When Cr₈CN₃ (No. 21) is calculated with MACE-MPA-0 (machine-learned potential), the volume per atom is 9.6 Å³/atom.
We ran PET-OMat-S (machine-learned potential) on ordered Al₀.₂₅In₀.₂₅Ga₀.₅P₀.₇₅As₀.₂₅ (No. 6) and found that its volume per atom is 22.9 Å³/atom.
When Rb4HCl3 (P4/mmm) is calculated with PBEsol, the volume per atom is 33.6 Å³/atom.
When CSi₃ (No. 156) is calculated with MACE-MPA-0 (machine-learned potential), the volume per atom is 14.6 Å³/atom.
When Ga₂AlP₂As (No. 156) is calculated with MACE-MPA-0 (machine-learned potential), the volume per atom is 21.7 Å³/atom.
We ran PBE on PdNiGe2 (Pmm2) and found that its volume per atom is 14.9 Å³/atom.
Measurements on Sb2Te3 (R-3m) find a volume of 31.24 Å³/atom (diffraction). When Sb2Te3 (R-3m) is calculated with PET-OMAD-S+D3(BJ) (machine-learned potential), the volume per atom is 29.6 Å³/atom.
When Cd4SnSiO8 (F-43m) is calculated with SevenNet-l3i5 (machine-learned potential), the volume per atom is 13.4 Å³/atom.
When Si5Ge3 (P-43m) is calculated with LDA, the volume per atom is 20.8 Å³/atom.
Measurements on Ta2O5 (Pmmm) find a volume of 12.73 Å³/atom (diffraction). We ran PET-OMAD-S (machine-learned potential) on tantalum pentoxide (Ta₂O₅) (No. 59) and found that its volume per atom is 13.8 Å³/atom.
We ran SevenNet-l3i5 (machine-learned potential) on Mg2Zn2SiGeO8 (Imm2) and found that its volume per atom is 10.3 Å³/atom.
When ordered Al₀.₂₅In₀.₇₅As (No. 215) is calculated with PBE, the volume per atom is 27.8 Å³/atom.
When RuRh (No. 5) is calculated with PBEsol, the volume per atom is 13.4 Å³/atom.
When TaTi₃Zn₂Si₂ (No. 42) is calculated with AM05, the volume per atom is 14.5 Å³/atom.
We ran MACE-MPA-0 (machine-learned potential) on BaPbZr2O6 (P4/mmm) and found that its volume per atom is 15.2 Å³/atom.
We ran PBE on NiCuIn (No. 156) and found that its volume per atom is 14.8 Å³/atom.
When ordered Cd₀.₂₅Hg₀.₇₅Te (No. 215) is calculated with Stillinger-Weber (force field), the volume per atom is 33.8 Å³/atom.
When YPtGa₃ (No. 119) is calculated with MACE-MPA-0 (machine-learned potential), the volume per atom is 18.3 Å³/atom.
We ran PBEsol on PdNiSi₂ (No. 11) and found that its volume per atom is 13.2 Å³/atom.
In experiments on BiVO4 (Pbcn), the volume is 13.51 Å³/atom (diffraction). When tetragonal scheelite bismuth vanadate (No. 88) is calculated with PBEsol, the volume per atom is 12.6 Å³/atom.
We ran r2SCAN+D3(BJ) on Ga₂ScN₃ (No. 8) and found that its volume per atom is 12.2 Å³/atom.
Experiment gives BN (F-43m) a volume of 5.91 Å³/atom (diffraction). When boron nitride (BN) (No. 187) is calculated with rev-vdW-DF2, the volume per atom is 8.9 Å³/atom.
When In6PAs5 (Pm) is calculated with r2SCAN, the volume per atom is 28.0 Å³/atom.
When GeSi₂N₄ (No. 122) is calculated with GFN1-xTB (tight binding), the volume per atom is 10.9 Å³/atom.
When In3GaAlSb5 (Pm) is calculated with PBE, the volume per atom is 33.9 Å³/atom.
When Mg3WO6 (P21/c) is calculated with r2SCAN, the volume per atom is 10.2 Å³/atom.
We ran SevenNet-0 (machine-learned potential) on ordered Ge₀.₇₅Si₀.₂₅ (No. 44) and found that its volume per atom is 22.8 Å³/atom.
We ran PET-MAD-S 1.6 (machine-learned potential) on Na₃Sc₃Ag₆As₄P₂ (No. 150) and found that its volume per atom is 19.3 Å³/atom.
We ran PBEsol on SrPdCdGa₂ (No. 129) and found that its volume per atom is 21.2 Å³/atom.
We ran PBE on Zn₄S₃O (No. 215) and found that its volume per atom is 18.0 Å³/atom.
When GaSe (P63/mmc) is measured, the volume is 24.13 Å³/atom (diffraction). When β-gallium selenide is calculated with PET-OMAD-S+D3(BJ) (machine-learned potential), the volume per atom is 22.9 Å³/atom.
We ran MACE-MPA-0 (machine-learned potential) on ZnCdSi2O6 (Cm) and found that its volume per atom is 10.0 Å³/atom.